We ran rVV10 on InTe (C2/m, no. 12) and found that its theoretical widest band gap in the vicinity of the Fermi level is 0.297 eV and its theoretical gap between the highest occupied and lowest unoccupied levels is 0.297 eV. In experiments on InTe (I4/mcm), the band gap is 0.22 eV (polycrystal, optical absorption).
We ran hybrid DFT (HSE06) on a chlorine-on-sulfur substitution (site 6 of 7) in GeSb₄S₇ (P2₁/m, no. 11) (1 of 28 replaced) and found that its theoretical widest band gap in the vicinity of the Fermi level is 1.354 eV and its theoretical gap between the highest occupied and lowest unoccupied levels is 0.000 eV.
When Zn substituting for Al (site 2 of 2) in Ga3Al4N7 (R-3m) (25% Zn) is calculated with r2SCANh (remark: doubtful: the moment doesn't fit the electron count, so bands are partly filled on this k-mesh), the theoretical widest band gap in the vicinity of the Fermi level is 2.530 eV, the theoretical gap between the highest occupied and lowest unoccupied levels is 0.000 eV, the total spin moment m_s of the cell is 0.750 μ_B and the highest spin moment of any atom is 0.391 μ_B.
When Ga₈Te₃S₅ (P1, no. 1) is calculated with HSE06+D3(BJ), the theoretical widest band gap in the vicinity of the Fermi level is 1.177 eV and the theoretical gap between the highest occupied and lowest unoccupied levels is 1.177 eV.
We ran hybrid DFT (HSE06) on a neutral selenium vacancy defect (3-fold site) in a sheet of YHSe₂ (32 atoms/cell) and found that its theoretical widest band gap in the vicinity of the Fermi level is 2.742 eV and its theoretical gap between the highest occupied and lowest unoccupied levels is 2.742 eV.
When NaZnP (P6₃/mmc, no. 194) is calculated with hybrid DFT (HSE06), the theoretical widest band gap in the vicinity of the Fermi level is 1.951 eV and the theoretical gap between the highest occupied and lowest unoccupied levels is 1.951 eV.
When a neutral oxygen interstitial defect in Al₇P₅As₂ (R3m, no. 160) (56 atoms/cell) is calculated with AM05, the theoretical widest band gap in the vicinity of the Fermi level is 1.117 eV and the theoretical gap between the highest occupied and lowest unoccupied levels is 1.117 eV.
When a calcium-on-rubidium substitution in RbI₃ (Pnma, no. 62) (1 of 8 replaced) is calculated with DFT (PBEsol), the theoretical widest band gap in the vicinity of the Fermi level is 0.734 eV and the theoretical gap between the highest occupied and lowest unoccupied levels is 0.000 eV.
We ran SCAN0 on a bismuth-on-phosphorus substitution in Cs₂Ca₂PAs (P4mm, no. 99) (12.5% Bi-doped) and found that its theoretical widest band gap in the vicinity of the Fermi level is 3.035 eV and its theoretical gap between the highest occupied and lowest unoccupied levels is 3.035 eV.
When Al substituting for Mg (site 1 of 5) in Mg5Zn3O8 (P3m1) (1 in 15) is calculated with DFT (r2SCAN), the theoretical widest band gap in the vicinity of the Fermi level is 2.343 eV and the theoretical gap between the highest occupied and lowest unoccupied levels is 0.000 eV.
When an oxygen-on-nitrogen substitution in Ga₃AlN₃P (R3m, no. 160) (1 of 12 replaced) is calculated with hybrid DFT (HSE06) (remark: doubtful: the moment doesn't fit the electron count, so bands are partly filled on this k-mesh), the theoretical widest band gap in the vicinity of the Fermi level is 0.812 eV, the theoretical gap between the highest occupied and lowest unoccupied levels is 0.000 eV, the total spin moment m_s of the cell is 0.750 μ_B and the highest spin moment of any atom is 0.096 μ_B.
When an indium-on-ruthenium substitution in Ba₂LaRuO₆ (R-3, no. 148) (1 of 4 replaced) is calculated with HISS (remark: not the ground state; doubtful: the moment doesn't fit the electron count, so bands are partly filled on this k-mesh), the theoretical widest band gap in the vicinity of the Fermi level is 1.719 eV, the theoretical gap between the highest occupied and lowest unoccupied levels is 0.000 eV, the total spin moment m_s of the cell is 9.805 μ_B and the highest spin moment of any atom is 1.902 μ_B.
When a cadmium-on-indium substitution (site 2 of 2) in InTeH (P1, no. 1) (1 of 8 replaced) is calculated with r2SCAN+D3(BJ), the theoretical widest band gap in the vicinity of the Fermi level is 1.233 eV and the theoretical gap between the highest occupied and lowest unoccupied levels is 0.000 eV.
When a lead-on-silver substitution (site 1 of 2) in Ag₃PSe₄ (I-42m, no. 121) (1 of 12 replaced) is calculated with hybrid DFT (HSE06), the theoretical widest band gap in the vicinity of the Fermi level is 0.736 eV and the theoretical gap between the highest occupied and lowest unoccupied levels is 0.000 eV.
When Sr₄RuGaO₈ (Cmmm, no. 65) is calculated with DFT-LDA (remark: not the ground state; doubtful), the theoretical widest band gap in the vicinity of the Fermi level is 0.962 eV.
When CaZn₇O₈ (P3m1, no. 156) is calculated with AM05, the theoretical widest band gap in the vicinity of the Fermi level is 1.127 eV and the theoretical gap between the highest occupied and lowest unoccupied levels is 1.127 eV.